DFT results

Calculations on Y₂Sc₆AlInN₁₀ (P1, no. 1) with HSE06 yield a calculated band gap E_g of 1.51 eV. With PBEsol, we obtain for Mg₂HfTiO₆ (R3m, no. 160) a calculated band gap E_g of 2.03 eV. With r²SCAN+D3(BJ), we obtain for a two-dimensional crystal of HfTiSe₄ (C2/m, no. 12) (3-layer) (remark: doubtful: the gap is so narrow that the bands may be crossed or inverted) a calculated band gap E_g of 0.11 eV. Calculations on Nb₂CN(1 0 0) surface (Imm2, no. 44) (6.0 Å thin film) with PBEsol yield a calculated band gap E_g of 0.00 eV. Calculations on a two-dimensional crystal of β-zirconium chloronitride (2-layer) with PBEsol yield a calculated band gap E_g of 1.80 eV. When bulk ZrNCl (R-3m) is measured, the band gap is 3.0 eV. Calculations on InGa₃Se₄ (Cm, no. 8) with LDA yield a calculated band gap E_g of 0.49 eV. Calculations on InAlO₃ (R32, no. 155) with HSE06@PBE yield a calculated band gap E_g of 3.91 eV. Calculations on a (100) film of HfTiGeSi3 (about 9 Å thick (on the ordered crystal's own axes)) with PBEsol yield a calculated band gap E_g of 0.00 eV.